Q: What does HSE06 hybrid DFT give for a Sb-for-Mo substitution in CsMo3S3 in No. 176 (1 of 12 replaced) (remark: doubtful)?
A: The computed widest gap near the Fermi level is 0.583 eV.

Task: estimate the AM05 result for BiRhS in No. 198.
Answer: computed widest gap near the Fermi level 0.386 eV and computed gap between filled and empty levels 0.386 eV

Q: What does HSE06 hybrid DFT give for a neutral Te vacancy (site 2 of 7) in Cd3Zn4Te7 in P1 (42-atom cell)?
A: The computed widest gap near the Fermi level is 2.040 eV and the computed gap between filled and empty levels is 2.040 eV.

Q: What does HSE06 hybrid DFT give for magnesium acetylide in No. 136?
A: The computed widest gap near the Fermi level is 3.791 eV and the computed gap between filled and empty levels is 3.791 eV.

Task: estimate the DFT (PBEsol) result for a Sn-for-Mo substitution (site 2 of 2) in β-magnesium molybdate (1 of 4 replaced).
Answer: computed widest gap near the Fermi level 2.292 eV and computed gap between filled and empty levels 0.375 eV
Experiment gives MgMoO4 (C2/m) an optical gap of 4.97 eV (the energy at which the edge's Urbach tails converge, from 100 to 500 K, by optical absorption, on a single crystal).

Q: What does GW (G0W0 from HSE06) give for calcium stannate in No. 148?
A: The computed widest gap near the Fermi level is 5.654 eV and the computed gap between filled and empty levels is 5.654 eV.
Experimentally, CaSnO3 (R-3) has a band gap of 4.4 eV (powder, optical absorption).

Task: estimate the optPBE-vdW result for a neutral Te vacancy (site 1 of 6) in Mg2Zn5STe6 in R3m (42-atom cell).
Answer: computed widest gap near the Fermi level 0.781 eV and computed gap between filled and empty levels 0.781 eV

Q: What does HSE06 hybrid DFT give for the neutral O vacancy (site 1 of 2) in CdIn2O6Sn in No. 146 (periodic cell with 30 atoms)?
A: The computed widest gap near the Fermi level is 1.256 eV and the computed gap between filled and empty levels is 1.256 eV.

Q: What does DD-RSH-CAM give for thortveitite-type scandium disilicate?
A: The computed widest gap near the Fermi level is 8.846 eV and the computed gap between filled and empty levels is 8.846 eV.

Task: estimate the DSH result for a Ti-for-Sc substitution in CsS2Sc in No. 166 (1 of 7 replaced) (remark: doubtful).
Answer: computed widest gap near the Fermi level 3.299 eV

Task: estimate the rVV10 result for Sc2Bi3SbTe9 in P1.
Answer: computed widest gap near the Fermi level 0.737 eV and computed gap between filled and empty levels 0.737 eV

Task: estimate the r2SCANh result for CCaCsFO3 in No. 189.
Answer: computed widest gap near the Fermi level 6.070 eV and computed gap between filled and empty levels 6.070 eV